DFT results

We ran rVV10 on CrBrI₂ [Cmcm] (remark: not the ground state; without LO-TO splitting) and found that its maximum zone-center phonon frequency (no LO-TO splitting) is 287 cm⁻¹. We ran r2SCAN on Zr2RuGe2 [P4/mbm] (+1% uniaxial strain along [110], other dimensions held) and found that its DOS within ~0.2 eV of EF is 0.317 states/eV per atom, its E(ε) − E(0) is 1.697 meV atom⁻¹ and its longitudinal stress in uniaxial tension (+) or compression (−) is 3.062 GPa. When MgHfPtZn [P4/nmm] is calculated with PBEsol, the calculated band gap is 0.0 eV. We ran CHGNet 0.3.0 (machine-learned potential) on CoCrF6 [R-3] and found that its mean atomic volume is 13 Å³ per atom. When ZrTaRu2 [P4/mmm] (+2.4% uniaxial strain along [100]) is calculated with HSE06 (remark: doubtful), the E(ε) − E(0) is 9.838 meV atom⁻¹. When V₅CoSi₂ [P-4m2] is calculated with r2SCAN, the enthalpy of formation is -0.5 eV atom⁻¹. We ran BEEF-vdW on Ta₃NbW₂C₃ [P3m1] and found that its DOS within ~0.2 eV of EF is 0.361 states/eV per atom. When Ni₂Cu₇ [P-31m] is calculated with PBEsol, the B0 is 184 GPa. When ZrVCu₂Ga₄ [P4mm] is calculated with r2SCAN, the mean atomic volume is 15 Å³ per atom. When COSe [R3m] (+4.5% biaxial strain in the (10-10) plane) is calculated with rVV10, the E(ε) − E(0) is 5.504 meV atom⁻¹ and the average in-plane stress (σxx + σyy)/2 (tensile > 0) is 0.728 GPa. Experiment gives Ca2B2SiO7 (P-421m) a volume of 10.19 Å³/atom (diffraction). When Ca2B2SiO7 [P-421m] is calculated with r2SCAN, the mean atomic volume is 10 Å³ per atom. When BeAg₂GeO₄ [I-4] is calculated with PBEsol, the mean atomic volume is 12 Å³ per atom.